In experiments on OsSb2 (Pnnm), the volume is 20.95 Å³/atom (diffraction). r2SCAN predicts that marcasite-type osmium diantimonide has a volume of 22 Å³/atom.

r2SCAN+D4 predicts that monoclinic silver bismuth tetraiodide (AgBiI4) [P2/m, monoclinic] has a density-of-states mass of the electrons of 0.47 mₑ, an electrons' least distance to the next band, among the states near their edge of 0.63 eV, an electron mass in the lightest direction of 0.22 mₑ, an electron mass in the heaviest direction of 0.91 mₑ, an electrons' distance to the next band at their edge of 0.80 eV and a density-of-states mass of the holes of 4.26 mₑ.

PBEsol predicts that rhombohedral NaSn2P2 [R-3m, rhombohedral] has a resistivity at 300 K of a square wire 8 nm wide of 102.0 μΩ cm.

PBEsol gives tetragonal HfVP [I4/mmm, tetragonal] a net moment of 0.0 μB/atom.

r2SCAN predicts that hexagonal LiHfSn [P6_3/mmc, hexagonal] has a density of 8.89 g/cm³, an energy above competing phases of 42 meV/atom, a cohesive energy of 4.13 eV/atom and a states at Fermi level of 0.27 per eV per atom.

r2SCAN gives FeAsS [P21/c] an electronic permittivity of 21.07, a lowest optical vibration of 149 cm⁻¹, a highest vibration at Γ, with the longitudinal shift of 483 cm⁻¹, a largest principal refractive index of 4.65 and a mean Born charge of Fe of -5.55 e.

r2SCAN gives hexagonal ThCoSi [P6_3/mmc, hexagonal] a net moment of 0.2 μB/atom.

As measured, NaOH(H2O)1 (orthorhombic, Pbca) has a density of 1.72 g/cm³. PBEsol predicts that monoclinic NaOH·H2O [Cc, monoclinic] has a density of 1.71 g/cm³.

r2SCAN+rVV10 gives tetragonal thorium nitride iodide (ThNI) [P4/nmm, tetragonal] a density of 7.92 g/cm³, an energy above competing phases of -370 meV/atom and a cohesive energy of 6.29 eV/atom.

r2SCAN+rVV10 predicts that orthorhombic Li2MoO3S [Pmn2_1, orthorhombic] has an energy of formation of -1.9 eV/atom.

r2SCAN gives hexagonal PaRhP [P6_3/mmc, hexagonal] an energy of formation of -1.2 eV/atom.

r2SCAN gives AlSbO3 [R-3] an energy of formation of -2.4 eV/atom.

r2SCAN gives B2 CaCd [Pm-3m] an energy of formation of -0.4 eV/atom.

r2SCAN+rVV10, averaged at 300 K predicts that tetragonal Bi3O2S3 [I4/mmm, tetragonal] has a mean hole mass of 1.08 mₑ.

PBEsol predicts that hexagonal CaPd3Zn2 [P6/mmm, hexagonal] has a volume of 17 Å³/atom.

r2SCAN+rVV10 predicts that Rb2MgSiSe4 [Fddd] has a net moment of 0.0 μB/atom.